DFT results

Task: estimate the DFT (PBEsol) result for VSnO4 [I41md, #109] (udud magnetic order).
Answer: largest atomic spin magnetic moment 0.828 μB and ΔE vs. the state converged from a ferromagnetic initial guess 64.62 meV per V atom

Q: What does r2SCAN meta-GGA give for SrRuFeO6 [P-31c, #163]?
A: The largest atomic spin magnetic moment is 2.494 μB.

Q: What does HSE06 hybrid DFT give for Sr2LaRuO6 [P-1] (on the lattice of Ba2LaRuO6)?
A: The largest atomic spin magnetic moment is 2.250 μB.

Q: What does DFT-LDA give for manganese disulphide [P63mc, #186] (++−− spin pattern)?
A: The largest atomic spin magnetic moment is 2.180 μB and the E − E(FM start) is -3.374 meV per Mn atom.
In experiments on MnS2 (Pa-3), the ordered moment is 5 μB (for Mn, 4.2 K).

Q: What does PBEsol+SOC give for K2MnBr4 [I4/mmm, #139] (remark: not the ground state)?
A: The largest atomic spin magnetic moment is 4.416 μB and the highest atom-resolved orbital moment mL in absolute value is 0.007 μB.

Task: estimate the HSE06+SOC result for NdSBr [P4/nmm, #129].
Answer: largest atomic spin magnetic moment 2.807 μB and highest atom-resolved orbital moment mL in absolute value 2.482 μB

Task: estimate the r2SCAN meta-GGA result for KNaPuCl6 [Cm] (+1% biaxial strain in the (001) plane).
Answer: largest atomic spin magnetic moment 4.330 μB

Q: What does PBEsol+U give for ilmenite-type manganese metagermanate [R-3, #148] ((0001)-plane biaxial strain: -1.5%)?
A: The largest atomic spin magnetic moment is 4.601 μB.
Measurements on unstrained MnGeO3 (R-3) find an ordered moment of 4.6 μB (for Mn, 4.2 K, time-of-flight neutron powder diffraction).

Task: estimate the PBEsol0 result for Mg2MnIBr5 [Cm, #8] (ferromagnetic (001) planes stacked antiferromagnetically).
Answer: largest atomic spin magnetic moment 4.550 μB

Task: estimate the HSE06 hybrid DFT result for BaPbMnO4 [I4mm, #107].
Answer: largest atomic spin magnetic moment 2.888 μB

Task: estimate the PBEsol+SOC result for RbAgRuCl6 [P312, #149].
Answer: largest atomic spin magnetic moment 1.224 μB and highest atom-resolved orbital moment mL in absolute value 0.135 μB

Task: estimate the DD-RSH-CAM result for C6H6Cl6FeO9Ru2 [P-1] (at 1.5 GPa).
Answer: largest atomic spin magnetic moment 3.659 μB

Q: What does r2SCAN meta-GGA give for Li4CrFe3O8 [P2/m] (-2.4% biaxial strain in the (001) plane)?
A: The largest atomic spin magnetic moment is 4.092 μB, the ΔE vs. the undeformed cell is 13.83 meV per atom and the mean in-plane normal stress in the tension-positive convention is -10.24 GPa.

Q: What does DFT (PBEsol) give for Cr5Ir [P4/mmm] (at 2 GPa) (remark: doubtful)?
A: The largest atomic spin magnetic moment is 0.350 μB.

Q: What does DFT-LDA give for NaCrSe2 [P-3m1, #164]?
A: The largest atomic spin magnetic moment is 3.269 μB.
In the lab, NaCrSe2 (R-3m) shows an ordered moment of 2.3 μB (for Cr, neutron diffraction).

Task: estimate the mBEEF result for ZrVSi2O7 [C2, #5] (ferromagnetic order).
Answer: largest atomic spin magnetic moment 2.671 μB